DFT (PBE) gives B2 iron monoaluminide(110) (8.0 Å film) (remark: doubtful: it includes the strain energy of another functional's geometry) a surface energy per unit area of 1.9 J m⁻².

DFT-LDA gives Zr2Pt2SiGe3 [No. 25] a density of 10.28 g/cm^3, a ⟨d_NN⟩ of 2.616 angstrom, a unit-cell parameter a of 3.683 angstrom, a cell parameter along the b axis of 7.448 angstrom, a lattice parameter c of 4.819 angstrom and a mean Si–neighbor distance (8 nearest neighbors) of 2.688 angstrom.

DFT (PBE) gives neutral interstitial F (F_i) in rubidium hexafluorobismuthate [No. 148] (under +2% of biaxial strain in the (0001) plane, 24-atom cell, from the pure elements) a defect formation energy of 0.8 eV.

r2SCAN meta-GGA predicts that a neutral Ti vacancy defect (Vac_Ti) in a sheet of titanium diselenide (36-atom cell, Ti-rich) (remark: doubtful: it includes the strain energy of another functional's geometry) has a defect formation energy of 6.6 eV.

MACE-MPA-0 (machine-learned potential) predicts that Hf2TiN3(001) [No. 71] (18.7 Å film) has a surface energy per unit area of 2.5 J m⁻².

In experiments on TaN (phase not stated), the work function is 4.3 eV (film, approximate, gate metal). DFT (PBE) predicts that tantalum nitride(10-10) [No. 189] (12.1 Å film) has a WF of 4.4 eV.

PW91 gives a neutral S vacancy defect (Vac_S) (site 2 of 3) in a sheet of ZrSSe (24-atom cell) a WF of 5.0 eV.

MACE-MPA-0 (machine-learned potential) predicts that a sheet of CrFeBr6 [R3] (1 layer) (remark: not the ground state; doubtful: it includes the strain energy of another functional's geometry) has a formation energy from the elements of -0.8 eV atom⁻¹.

PBE0@PBE gives InAl2N3(110) [No. 36] (4.9 Å film) an electron affinity (EA) of 3.4 eV.

r2SCAN meta-GGA gives an In dopant on a Cd site (In_Cd) in CdSiCTe [No. 160] (1 in 7) a unit-cell parameter a of 3.926 angstrom, a lattice parameter c of 20.20 angstrom, an average bond length at the dopant site (3 nearest neighbors) of 2.231 angstrom and a ΔV_atom/V_atom of -0.159 %.

In the lab, MgZnO2 (alloy, P63mc) shows a band gap of 4.5 eV (film). HSE06@PBE predicts that MgZnO2 [R-3m] has a calculated band gap of 4.5 eV.

DFT (PBEsol) gives a neutral Nb vacancy defect (Vac_Nb) in A15 Nb3Si [No. 223] (32-atom cell, Nb-rich) (remark: doubtful: it includes the strain energy of another functional's geometry) a defect formation energy of 2.4 eV.